Simulation summary

Within Boltzmann equation in PET-MAD, on a structure that the potential relaxed and DFT didn't, Al1 Be2 Li1 S4 in I-4 (temperature: 300) is found to have an average lattice thermal conductivity at 300 K from the Boltzmann transport equation with a machine-learned potential of 37.68 W m-1 K-1, a lattice contribution to the thermal conductivity at 300 K, maximum over all directions (Boltzmann transport, machine-learnt potential) of 39.73 W m-1 K-1, a LTC in the most thermally resistive direction at 300 K from the phonon Boltzmann equation with MLIP force constants of 33.59 W m-1 K-1, a highest-to-lowest directional ratio of lattice thermal conductivity κl at 300 K obtained by solving the BTE with a machine learning potential (MLP) of 1.18, an average lattice thermal conductivity without isotope scattering at 300 K from the Boltzmann transport equation with a machine-learned interatomic potential of 38.64 W m-1 K-1 and a mean relative phonon linewidth at 300 K (BTE, machine-learning potential) of 0.48 %.
La1 O1 Sb1 Zn1 in P4/nmm (temperature: 300) was studied in Boltzmann equation in PET-MAD, on a structure that the potential relaxed and DFT didn't, where its average lattice thermal conductivity at 300 K from the Boltzmann transport equation with a machine-learned potential equals 2.96 W m-1 K-1, its lattice contribution to the thermal conductivity at 300 K, maximum over all directions (Boltzmann transport, machine-learnt potential) equals 3.79 W m-1 K-1, its LTC in the most thermally resistive direction at 300 K from the phonon Boltzmann equation with MLIP force constants equals 1.30 W m-1 K-1, its highest-to-lowest directional ratio of lattice thermal conductivity κl at 300 K obtained by solving the BTE with a machine learning potential (MLP) equals 2.93, its average lattice thermal conductivity without isotope scattering at 300 K from the Boltzmann transport equation with a machine-learned interatomic potential equals 2.97 W m-1 K-1 and its mean relative phonon linewidth at 300 K (BTE, machine-learning potential) equals 2.87 %.
Within Boltzmann equation in PET-MAD, on a structure that the potential relaxed and DFT didn't, Mo1 N2 Zn1 in P63mc (temperature: 300) is found to have an average lattice thermal conductivity at 300 K from the Boltzmann transport equation with a machine-learned potential of 22.11 W m-1 K-1, a lattice contribution to the thermal conductivity at 300 K, maximum over all directions (Boltzmann transport, machine-learnt potential) of 28.03 W m-1 K-1, a LTC in the most thermally resistive direction at 300 K from the phonon Boltzmann equation with MLIP force constants of 10.28 W m-1 K-1, a highest-to-lowest directional ratio of lattice thermal conductivity κl at 300 K obtained by solving the BTE with a machine learning potential (MLP) of 2.73, an average lattice thermal conductivity without isotope scattering at 300 K from the Boltzmann transport equation with a machine-learned interatomic potential of 24.86 W m-1 K-1 and a mean relative phonon linewidth at 300 K (BTE, machine-learning potential) of 1.00 %.
Within Boltzmann equation in PET-MAD, on a structure that the potential relaxed and DFT didn't, Be3 N4 W1 in Pmn21 (temperature: 300) is found to have an average lattice thermal conductivity at 300 K from the Boltzmann transport equation with a machine-learned potential of 34.35 W m-1 K-1, a lattice contribution to the thermal conductivity at 300 K, maximum over all directions (Boltzmann transport, machine-learnt potential) of 38.61 W m-1 K-1, a LTC in the most thermally resistive direction at 300 K from the phonon Boltzmann equation with MLIP force constants of 30.96 W m-1 K-1, a highest-to-lowest directional ratio of lattice thermal conductivity κl at 300 K obtained by solving the BTE with a machine learning potential (MLP) of 1.25, an average lattice thermal conductivity without isotope scattering at 300 K from the Boltzmann transport equation with a machine-learned interatomic potential of 35.40 W m-1 K-1 and a mean relative phonon linewidth at 300 K (BTE, machine-learning potential) of 0.50 %.
Within Boltzmann equation in PET-MAD, on a structure that the potential relaxed and DFT didn't, Cu6 O8 Zr1 in Fm-3m (temperature: 300) is found to have an average lattice thermal conductivity at 300 K from the Boltzmann transport equation with a machine-learned potential of 8.38 W m-1 K-1, a lattice contribution to the thermal conductivity at 300 K, maximum over all directions (Boltzmann transport, machine-learnt potential) of 8.38 W m-1 K-1, a LTC in the most thermally resistive direction at 300 K from the phonon Boltzmann equation with MLIP force constants of 8.38 W m-1 K-1, a highest-to-lowest directional ratio of lattice thermal conductivity κl at 300 K obtained by solving the BTE with a machine learning potential (MLP) of 1.00, an average lattice thermal conductivity without isotope scattering at 300 K from the Boltzmann transport equation with a machine-learned interatomic potential of 8.48 W m-1 K-1 and a mean relative phonon linewidth at 300 K (BTE, machine-learning potential) of 2.20 %.
Within Boltzmann equation in PET-MAD, on a structure that the potential relaxed and DFT didn't, KCuO2 in Cmcm (temperature: 300, grain: 50) is found to have an average lattice thermal conductivity at 300 K from the Boltzmann transport equation with a machine-learned potential of 3.77 W m-1 K-1, a lattice contribution to the thermal conductivity at 300 K, maximum over all directions (Boltzmann transport, machine-learnt potential) of 8.87 W m-1 K-1, a LTC in the most thermally resistive direction at 300 K from the phonon Boltzmann equation with MLIP force constants of 1.01 W m-1 K-1, a highest-to-lowest directional ratio of lattice thermal conductivity κl at 300 K obtained by solving the BTE with a machine learning potential (MLP) of 8.78, an average lattice thermal conductivity without isotope scattering at 300 K from the Boltzmann transport equation with a machine-learned interatomic potential of 3.83 W m-1 K-1 and a mean relative phonon linewidth at 300 K (BTE, machine-learning potential) of 5.11 %.
Ba1 O3 Sn1 in Pm-3m (temperature: 300) was studied in Boltzmann equation in PET-MAD, on a structure that the potential relaxed and DFT didn't, where its average lattice thermal conductivity at 300 K from the Boltzmann transport equation with a machine-learned potential equals 8.98 W m-1 K-1, its lattice contribution to the thermal conductivity at 300 K, maximum over all directions (Boltzmann transport, machine-learnt potential) equals 8.98 W m-1 K-1, its LTC in the most thermally resistive direction at 300 K from the phonon Boltzmann equation with MLIP force constants equals 8.98 W m-1 K-1, its highest-to-lowest directional ratio of lattice thermal conductivity κl at 300 K obtained by solving the BTE with a machine learning potential (MLP) equals 1.00, its average lattice thermal conductivity without isotope scattering at 300 K from the Boltzmann transport equation with a machine-learned interatomic potential equals 9.09 W m-1 K-1 and its mean relative phonon linewidth at 300 K (BTE, machine-learning potential) equals 2.11 %. As measured, it has a thermal conductivity of 13.2 W/(m K) (single crystal, 300 K, 3-omega).
Cu2 Ge1 Hg1 S4 in Pmn21 (temperature: 300) was studied in Boltzmann equation in PET-MAD, on a structure that the potential relaxed and DFT didn't, where its average lattice thermal conductivity at 300 K from the Boltzmann transport equation with a machine-learned potential equals 1.50 W m-1 K-1, its lattice contribution to the thermal conductivity at 300 K, maximum over all directions (Boltzmann transport, machine-learnt potential) equals 1.67 W m-1 K-1, its LTC in the most thermally resistive direction at 300 K from the phonon Boltzmann equation with MLIP force constants equals 1.36 W m-1 K-1, its highest-to-lowest directional ratio of lattice thermal conductivity κl at 300 K obtained by solving the BTE with a machine learning potential (MLP) equals 1.22, its average lattice thermal conductivity without isotope scattering at 300 K from the Boltzmann transport equation with a machine-learned interatomic potential equals 1.51 W m-1 K-1 and its mean relative phonon linewidth at 300 K (BTE, machine-learning potential) equals 3.39 %.
Within Boltzmann equation in PET-OMat, on a structure that the potential relaxed and DFT didn't, F6 Pt1 Zn1 in R-3 (temperature: 300) is found to have an average lattice thermal conductivity at 300 K from the Boltzmann transport equation with a machine-learned potential of 5.53 W m-1 K-1, a lattice contribution to the thermal conductivity at 300 K, maximum over all directions (Boltzmann transport, machine-learnt potential) of 6.85 W m-1 K-1, a LTC in the most thermally resistive direction at 300 K from the phonon Boltzmann equation with MLIP force constants of 4.87 W m-1 K-1, a highest-to-lowest directional ratio of lattice thermal conductivity κl at 300 K obtained by solving the BTE with a machine learning potential (MLP) of 1.41, an average lattice thermal conductivity without isotope scattering at 300 K from the Boltzmann transport equation with a machine-learned interatomic potential of 5.54 W m-1 K-1 and a mean relative phonon linewidth at 300 K (BTE, machine-learning potential) of 3.30 %.
Within Boltzmann equation in PET-MAD, on a structure that the potential relaxed and DFT didn't, Lu2Br5F in C2 (temperature: 300) is found to have an average lattice thermal conductivity at 300 K from the Boltzmann transport equation with a machine-learned potential of 0.59 W m-1 K-1, a lattice contribution to the thermal conductivity at 300 K, maximum over all directions (Boltzmann transport, machine-learnt potential) of 0.70 W m-1 K-1, a LTC in the most thermally resistive direction at 300 K from the phonon Boltzmann equation with MLIP force constants of 0.52 W m-1 K-1, a highest-to-lowest directional ratio of lattice thermal conductivity κl at 300 K obtained by solving the BTE with a machine learning potential (MLP) of 1.33, an average lattice thermal conductivity without isotope scattering at 300 K from the Boltzmann transport equation with a machine-learned interatomic potential of 0.59 W m-1 K-1 and a mean relative phonon linewidth at 300 K (BTE, machine-learning potential) of 3.20 %.
Zn3InPS3 in R3m (temperature: 300) was studied in Boltzmann equation in PET-MAD, on a structure that the potential relaxed and DFT didn't, where its average lattice thermal conductivity at 300 K from the Boltzmann transport equation with a machine-learned potential equals 18.01 W m-1 K-1, its lattice contribution to the thermal conductivity at 300 K, maximum over all directions (Boltzmann transport, machine-learnt potential) equals 18.21 W m-1 K-1, its LTC in the most thermally resistive direction at 300 K from the phonon Boltzmann equation with MLIP force constants equals 17.91 W m-1 K-1, its highest-to-lowest directional ratio of lattice thermal conductivity κl at 300 K obtained by solving the BTE with a machine learning potential (MLP) equals 1.02, its average lattice thermal conductivity without isotope scattering at 300 K from the Boltzmann transport equation with a machine-learned interatomic potential equals 18.42 W m-1 K-1 and its mean relative phonon linewidth at 300 K (BTE, machine-learning potential) equals 1.60 %.
Within Boltzmann equation in PET-MAD, on a structure that the potential relaxed and DFT didn't, Ca2 Hf1 O4 in Pbam (temperature: 300) is found to have an average lattice thermal conductivity at 300 K from the Boltzmann transport equation with a machine-learned potential of 7.81 W m-1 K-1, a lattice contribution to the thermal conductivity at 300 K, maximum over all directions (Boltzmann transport, machine-learnt potential) of 12.76 W m-1 K-1, a LTC in the most thermally resistive direction at 300 K from the phonon Boltzmann equation with MLIP force constants of 4.65 W m-1 K-1, a highest-to-lowest directional ratio of lattice thermal conductivity κl at 300 K obtained by solving the BTE with a machine learning potential (MLP) of 2.75, an average lattice thermal conductivity without isotope scattering at 300 K from the Boltzmann transport equation with a machine-learned interatomic potential of 7.86 W m-1 K-1 and a mean relative phonon linewidth at 300 K (BTE, machine-learning potential) of 2.14 %.
Within Boltzmann equation in PET-MAD, on a structure that the potential relaxed and DFT didn't, As1 Cs1 Ga2 Na1 Sb7 in Pmn21 (temperature: 300) is found to have an average lattice thermal conductivity at 300 K from the Boltzmann transport equation with a machine-learned potential of 0.74 W m-1 K-1, a lattice contribution to the thermal conductivity at 300 K, maximum over all directions (Boltzmann transport, machine-learnt potential) of 1.54 W m-1 K-1, a LTC in the most thermally resistive direction at 300 K from the phonon Boltzmann equation with MLIP force constants of 0.33 W m-1 K-1, a highest-to-lowest directional ratio of lattice thermal conductivity κl at 300 K obtained by solving the BTE with a machine learning potential (MLP) of 4.68, an average lattice thermal conductivity without isotope scattering at 300 K from the Boltzmann transport equation with a machine-learned interatomic potential of 0.74 W m-1 K-1 and a mean relative phonon linewidth at 300 K (BTE, machine-learning potential) of 2.43 %.
Ca1 Mg2 N4 W1 in P3121 (temperature: 300) was studied in Boltzmann equation in PET-MAD, on a structure that the potential relaxed and DFT didn't, where its average lattice thermal conductivity at 300 K from the Boltzmann transport equation with a machine-learned potential equals 2.87 W m-1 K-1, its lattice contribution to the thermal conductivity at 300 K, maximum over all directions (Boltzmann transport, machine-learnt potential) equals 3.41 W m-1 K-1, its LTC in the most thermally resistive direction at 300 K from the phonon Boltzmann equation with MLIP force constants equals 2.61 W m-1 K-1, its highest-to-lowest directional ratio of lattice thermal conductivity κl at 300 K obtained by solving the BTE with a machine learning potential (MLP) equals 1.31, its average lattice thermal conductivity without isotope scattering at 300 K from the Boltzmann transport equation with a machine-learned interatomic potential equals 2.91 W m-1 K-1 and its mean relative phonon linewidth at 300 K (BTE, machine-learning potential) equals 2.81 %.
Within Boltzmann equation in PET-OMat, on a structure that the potential relaxed and DFT didn't, Li2 Mn1 O3 in C2/m (temperature: 300) is found to have an average lattice thermal conductivity at 300 K from the Boltzmann transport equation with a machine-learned potential of 6.82 W m-1 K-1, a lattice contribution to the thermal conductivity at 300 K, maximum over all directions (Boltzmann transport, machine-learnt potential) of 8.23 W m-1 K-1, a LTC in the most thermally resistive direction at 300 K from the phonon Boltzmann equation with MLIP force constants of 4.81 W m-1 K-1, a highest-to-lowest directional ratio of lattice thermal conductivity κl at 300 K obtained by solving the BTE with a machine learning potential (MLP) of 1.71, an average lattice thermal conductivity without isotope scattering at 300 K from the Boltzmann transport equation with a machine-learned interatomic potential of 6.87 W m-1 K-1 and a mean relative phonon linewidth at 300 K (BTE, machine-learning potential) of 4.50 %.
Within Boltzmann equation in PET-MAD, on a structure that the potential relaxed and DFT didn't, Cu1 Li1 O2 in C2/m (temperature: 300) is found to have an average lattice thermal conductivity at 300 K from the Boltzmann transport equation with a machine-learned potential of 13.43 W m-1 K-1, a lattice contribution to the thermal conductivity at 300 K, maximum over all directions (Boltzmann transport, machine-learnt potential) of 29.84 W m-1 K-1, a LTC in the most thermally resistive direction at 300 K from the phonon Boltzmann equation with MLIP force constants of 4.25 W m-1 K-1, a highest-to-lowest directional ratio of lattice thermal conductivity κl at 300 K obtained by solving the BTE with a machine learning potential (MLP) of 7.01, an average lattice thermal conductivity without isotope scattering at 300 K from the Boltzmann transport equation with a machine-learned interatomic potential of 13.55 W m-1 K-1 and a mean relative phonon linewidth at 300 K (BTE, machine-learning potential) of 4.21 %.
B1 O12 Pb7 Rb7 in R3 (temperature: 300) was studied in Boltzmann equation in PET-MAD, on a structure that the potential relaxed and DFT didn't, where its average lattice thermal conductivity at 300 K from the Boltzmann transport equation with a machine-learned potential equals 0.58 W m-1 K-1, its lattice contribution to the thermal conductivity at 300 K, maximum over all directions (Boltzmann transport, machine-learnt potential) equals 0.60 W m-1 K-1, its LTC in the most thermally resistive direction at 300 K from the phonon Boltzmann equation with MLIP force constants equals 0.53 W m-1 K-1, its highest-to-lowest directional ratio of lattice thermal conductivity κl at 300 K obtained by solving the BTE with a machine learning potential (MLP) equals 1.11, its average lattice thermal conductivity without isotope scattering at 300 K from the Boltzmann transport equation with a machine-learned interatomic potential equals 0.58 W m-1 K-1 and its mean relative phonon linewidth at 300 K (BTE, machine-learning potential) equals 7.28 %.
Within Boltzmann equation in PET-MAD, on a structure that the potential relaxed and DFT didn't, Be1 S2 Zn1 in R3m (temperature: 300) is found to have an average lattice thermal conductivity at 300 K from the Boltzmann transport equation with a machine-learned potential of 28.93 W m-1 K-1, a lattice contribution to the thermal conductivity at 300 K, maximum over all directions (Boltzmann transport, machine-learnt potential) of 30.66 W m-1 K-1, a LTC in the most thermally resistive direction at 300 K from the phonon Boltzmann equation with MLIP force constants of 25.47 W m-1 K-1, a highest-to-lowest directional ratio of lattice thermal conductivity κl at 300 K obtained by solving the BTE with a machine learning potential (MLP) of 1.20, an average lattice thermal conductivity without isotope scattering at 300 K from the Boltzmann transport equation with a machine-learned interatomic potential of 31.20 W m-1 K-1 and a mean relative phonon linewidth at 300 K (BTE, machine-learning potential) of 0.70 %.
Ca3V2O8 in C2/c (temperature: 300) was studied in Boltzmann equation in PET-MAD, on a structure that the potential relaxed and DFT didn't, where its average lattice thermal conductivity at 300 K from the Boltzmann transport equation with a machine-learned potential equals 2.08 W m-1 K-1, its lattice contribution to the thermal conductivity at 300 K, maximum over all directions (Boltzmann transport, machine-learnt potential) equals 2.28 W m-1 K-1, its LTC in the most thermally resistive direction at 300 K from the phonon Boltzmann equation with MLIP force constants equals 1.72 W m-1 K-1, its highest-to-lowest directional ratio of lattice thermal conductivity κl at 300 K obtained by solving the BTE with a machine learning potential (MLP) equals 1.32, its average lattice thermal conductivity without isotope scattering at 300 K from the Boltzmann transport equation with a machine-learned interatomic potential equals 2.09 W m-1 K-1 and its mean relative phonon linewidth at 300 K (BTE, machine-learning potential) equals 3.59 %. Experiment gives Ca3V2O8 (R3c) a thermal conductivity of 1.4 W/(m K) (single crystal).
Ba3 Fe3 O14 Si2 Ta1 in P321 (temperature: 300) was studied in Boltzmann equation in PET-OMat, on a structure that the potential relaxed and DFT didn't (remark: without scattering by spins), where its average lattice thermal conductivity at 300 K from the Boltzmann transport equation with a machine-learned potential equals 1.62 W m-1 K-1, its lattice contribution to the thermal conductivity at 300 K, maximum over all directions (Boltzmann transport, machine-learnt potential) equals 2.23 W m-1 K-1, its LTC in the most thermally resistive direction at 300 K from the phonon Boltzmann equation with MLIP force constants equals 1.32 W m-1 K-1, its highest-to-lowest directional ratio of lattice thermal conductivity κl at 300 K obtained by solving the BTE with a machine learning potential (MLP) equals 1.69, its average lattice thermal conductivity without isotope scattering at 300 K from the Boltzmann transport equation with a machine-learned interatomic potential equals 1.63 W m-1 K-1 and its a-axis lattice thermal conductivity at 300 K (BTE, machine-learned potential) equals 1.32 W m-1 K-1.
Au1 Sb1 Te1 in C2/c (temperature: 300) was studied in Boltzmann equation in PET-MAD, on a structure that the potential relaxed and DFT didn't, where its average lattice thermal conductivity at 300 K from the Boltzmann transport equation with a machine-learned potential equals 1.44 W m-1 K-1, its lattice contribution to the thermal conductivity at 300 K, maximum over all directions (Boltzmann transport, machine-learnt potential) equals 2.15 W m-1 K-1, its LTC in the most thermally resistive direction at 300 K from the phonon Boltzmann equation with MLIP force constants equals 0.62 W m-1 K-1, its highest-to-lowest directional ratio of lattice thermal conductivity κl at 300 K obtained by solving the BTE with a machine learning potential (MLP) equals 3.45, its average lattice thermal conductivity without isotope scattering at 300 K from the Boltzmann transport equation with a machine-learned interatomic potential equals 1.44 W m-1 K-1 and its mean relative phonon linewidth at 300 K (BTE, machine-learning potential) equals 1.63 %.
Ag2 Ga1 Rb3 S4 in P21/c (temperature: 300) was studied in Boltzmann equation in PET-MAD, on a structure that the potential relaxed and DFT didn't, where its average lattice thermal conductivity at 300 K from the Boltzmann transport equation with a machine-learned potential equals 0.40 W m-1 K-1, its lattice contribution to the thermal conductivity at 300 K, maximum over all directions (Boltzmann transport, machine-learnt potential) equals 0.47 W m-1 K-1, its LTC in the most thermally resistive direction at 300 K from the phonon Boltzmann equation with MLIP force constants equals 0.34 W m-1 K-1, its highest-to-lowest directional ratio of lattice thermal conductivity κl at 300 K obtained by solving the BTE with a machine learning potential (MLP) equals 1.39, its average lattice thermal conductivity without isotope scattering at 300 K from the Boltzmann transport equation with a machine-learned interatomic potential equals 0.40 W m-1 K-1 and its mean relative phonon linewidth at 300 K (BTE, machine-learning potential) equals 4.27 %.
As2 P2 Sn3 in F-43m (temperature: 300) was studied in Boltzmann equation in PET-MAD, on a structure that the potential relaxed and DFT didn't, where its average lattice thermal conductivity at 300 K from the Boltzmann transport equation with a machine-learned potential equals 10.06 W m-1 K-1, its lattice contribution to the thermal conductivity at 300 K, maximum over all directions (Boltzmann transport, machine-learnt potential) equals 10.06 W m-1 K-1, its LTC in the most thermally resistive direction at 300 K from the phonon Boltzmann equation with MLIP force constants equals 10.06 W m-1 K-1, its highest-to-lowest directional ratio of lattice thermal conductivity κl at 300 K obtained by solving the BTE with a machine learning potential (MLP) equals 1.00, its average lattice thermal conductivity without isotope scattering at 300 K from the Boltzmann transport equation with a machine-learned interatomic potential equals 10.43 W m-1 K-1 and its mean relative phonon linewidth at 300 K (BTE, machine-learning potential) equals 0.70 %.
Hf1 O4 Si1 in I41/amd (temperature: 300) was studied in Boltzmann equation in PET-MAD, on a structure that the potential relaxed and DFT didn't, where its average lattice thermal conductivity at 300 K from the Boltzmann transport equation with a machine-learned potential equals 21.41 W m-1 K-1, its lattice contribution to the thermal conductivity at 300 K, maximum over all directions (Boltzmann transport, machine-learnt potential) equals 26.77 W m-1 K-1, its LTC in the most thermally resistive direction at 300 K from the phonon Boltzmann equation with MLIP force constants equals 18.73 W m-1 K-1, its highest-to-lowest directional ratio of lattice thermal conductivity κl at 300 K obtained by solving the BTE with a machine learning potential (MLP) equals 1.43, its average lattice thermal conductivity without isotope scattering at 300 K from the Boltzmann transport equation with a machine-learned interatomic potential equals 21.57 W m-1 K-1 and its mean relative phonon linewidth at 300 K (BTE, machine-learning potential) equals 0.95 %. In experiments on Hf1 O4 Si1 (I41/amd), the thermal conductivity is 13.3 W/(m K) (polycrystal, 97.6% dense, 303 K, laser flash and hot disk).
Within Boltzmann equation in PET-MAD, on a structure that the potential relaxed and DFT didn't, O5 V2 in C2/c (temperature: 300) is found to have an average lattice thermal conductivity at 300 K from the Boltzmann transport equation with a machine-learned potential of 6.00 W m-1 K-1, a lattice contribution to the thermal conductivity at 300 K, maximum over all directions (Boltzmann transport, machine-learnt potential) of 8.30 W m-1 K-1, a LTC in the most thermally resistive direction at 300 K from the phonon Boltzmann equation with MLIP force constants of 3.87 W m-1 K-1, a highest-to-lowest directional ratio of lattice thermal conductivity κl at 300 K obtained by solving the BTE with a machine learning potential (MLP) of 2.14, an average lattice thermal conductivity without isotope scattering at 300 K from the Boltzmann transport equation with a machine-learned interatomic potential of 6.00 W m-1 K-1 and a mean relative phonon linewidth at 300 K (BTE, machine-learning potential) of 2.61 %. In the lab, O5 V2 (Pmmn) shows a thermal conductivity of 4.4 W/(m K) (298 K).
As7 P1 Sn6 in C2 (temperature: 300) was studied in Boltzmann equation in PET-MAD, on a structure that the potential relaxed and DFT didn't, where its average lattice thermal conductivity at 300 K from the Boltzmann transport equation with a machine-learned potential equals 8.07 W m-1 K-1, its lattice contribution to the thermal conductivity at 300 K, maximum over all directions (Boltzmann transport, machine-learnt potential) equals 8.65 W m-1 K-1, its LTC in the most thermally resistive direction at 300 K from the phonon Boltzmann equation with MLIP force constants equals 7.44 W m-1 K-1, its highest-to-lowest directional ratio of lattice thermal conductivity κl at 300 K obtained by solving the BTE with a machine learning potential (MLP) equals 1.16, its average lattice thermal conductivity without isotope scattering at 300 K from the Boltzmann transport equation with a machine-learned interatomic potential equals 8.31 W m-1 K-1 and its mean relative phonon linewidth at 300 K (BTE, machine-learning potential) equals 0.50 %.
Ga3 Li1 P4 Sn1 in P3m1 (temperature: 300) was studied in Boltzmann equation in PET-MAD, on a structure that the potential relaxed and DFT didn't, where its average lattice thermal conductivity at 300 K from the Boltzmann transport equation with a machine-learned potential equals 4.11 W m-1 K-1, its lattice contribution to the thermal conductivity at 300 K, maximum over all directions (Boltzmann transport, machine-learnt potential) equals 5.77 W m-1 K-1, its LTC in the most thermally resistive direction at 300 K from the phonon Boltzmann equation with MLIP force constants equals 0.78 W m-1 K-1, its highest-to-lowest directional ratio of lattice thermal conductivity κl at 300 K obtained by solving the BTE with a machine learning potential (MLP) equals 7.35, its average lattice thermal conductivity without isotope scattering at 300 K from the Boltzmann transport equation with a machine-learned interatomic potential equals 4.17 W m-1 K-1 and its mean relative phonon linewidth at 300 K (BTE, machine-learning potential) equals 4.21 %.
PbCu6O8 in Fm-3m (temperature: 300, grain: 50) was studied in Boltzmann equation in PET-OMat, on a structure that the potential relaxed and DFT didn't, where its average lattice thermal conductivity at 300 K from the Boltzmann transport equation with a machine-learned potential equals 10.82 W m-1 K-1, its lattice contribution to the thermal conductivity at 300 K, maximum over all directions (Boltzmann transport, machine-learnt potential) equals 10.82 W m-1 K-1, its LTC in the most thermally resistive direction at 300 K from the phonon Boltzmann equation with MLIP force constants equals 10.82 W m-1 K-1, its highest-to-lowest directional ratio of lattice thermal conductivity κl at 300 K obtained by solving the BTE with a machine learning potential (MLP) equals 1.00, its average lattice thermal conductivity without isotope scattering at 300 K from the Boltzmann transport equation with a machine-learned interatomic potential equals 11.12 W m-1 K-1 and its mean relative phonon linewidth at 300 K (BTE, machine-learning potential) equals 1.58 %.
Within Boltzmann equation in PET-MAD, on a structure that the potential relaxed and DFT didn't, Cs1 Cu1 O1 in Cmcm (temperature: 300) is found to have an average lattice thermal conductivity at 300 K from the Boltzmann transport equation with a machine-learned potential of 1.04 W m-1 K-1, a lattice contribution to the thermal conductivity at 300 K, maximum over all directions (Boltzmann transport, machine-learnt potential) of 1.87 W m-1 K-1, a LTC in the most thermally resistive direction at 300 K from the phonon Boltzmann equation with MLIP force constants of 0.51 W m-1 K-1, a highest-to-lowest directional ratio of lattice thermal conductivity κl at 300 K obtained by solving the BTE with a machine learning potential (MLP) of 3.70, an average lattice thermal conductivity without isotope scattering at 300 K from the Boltzmann transport equation with a machine-learned interatomic potential of 1.05 W m-1 K-1 and a mean relative phonon linewidth at 300 K (BTE, machine-learning potential) of 7.74 %.
Cu3 O4 Pd1 in Cmmm (temperature: 300) was studied in Boltzmann equation in PET-MAD, on a structure that the potential relaxed and DFT didn't, where its average lattice thermal conductivity at 300 K from the Boltzmann transport equation with a machine-learned potential equals 29.17 W m-1 K-1, its lattice contribution to the thermal conductivity at 300 K, maximum over all directions (Boltzmann transport, machine-learnt potential) equals 34.53 W m-1 K-1, its LTC in the most thermally resistive direction at 300 K from the phonon Boltzmann equation with MLIP force constants equals 26.36 W m-1 K-1, its highest-to-lowest directional ratio of lattice thermal conductivity κl at 300 K obtained by solving the BTE with a machine learning potential (MLP) equals 1.31, its average lattice thermal conductivity without isotope scattering at 300 K from the Boltzmann transport equation with a machine-learned interatomic potential equals 29.92 W m-1 K-1 and its mean relative phonon linewidth at 300 K (BTE, machine-learning potential) equals 1.14 %.
Mg1 O6 V2 in C2/m (temperature: 300) was studied in Boltzmann equation in PET-MAD, on a structure that the potential relaxed and DFT didn't, where its average lattice thermal conductivity at 300 K from the Boltzmann transport equation with a machine-learned potential equals 4.57 W m-1 K-1, its lattice contribution to the thermal conductivity at 300 K, maximum over all directions (Boltzmann transport, machine-learnt potential) equals 6.23 W m-1 K-1, its LTC in the most thermally resistive direction at 300 K from the phonon Boltzmann equation with MLIP force constants equals 3.19 W m-1 K-1, its highest-to-lowest directional ratio of lattice thermal conductivity κl at 300 K obtained by solving the BTE with a machine learning potential (MLP) equals 1.95, its average lattice thermal conductivity without isotope scattering at 300 K from the Boltzmann transport equation with a machine-learned interatomic potential equals 4.58 W m-1 K-1 and its mean relative phonon linewidth at 300 K (BTE, machine-learning potential) equals 3.82 %.
Al1 Bi4 Cs4 Ga1 in Pnma (temperature: 300) was studied in Boltzmann equation in PET-MAD, on a structure that the potential relaxed and DFT didn't, where its average lattice thermal conductivity at 300 K from the Boltzmann transport equation with a machine-learned potential equals 0.21 W m-1 K-1, its lattice contribution to the thermal conductivity at 300 K, maximum over all directions (Boltzmann transport, machine-learnt potential) equals 0.24 W m-1 K-1, its LTC in the most thermally resistive direction at 300 K from the phonon Boltzmann equation with MLIP force constants equals 0.19 W m-1 K-1, its highest-to-lowest directional ratio of lattice thermal conductivity κl at 300 K obtained by solving the BTE with a machine learning potential (MLP) equals 1.25, its average lattice thermal conductivity without isotope scattering at 300 K from the Boltzmann transport equation with a machine-learned interatomic potential equals 0.22 W m-1 K-1 and its mean relative phonon linewidth at 300 K (BTE, machine-learning potential) equals 4.31 %.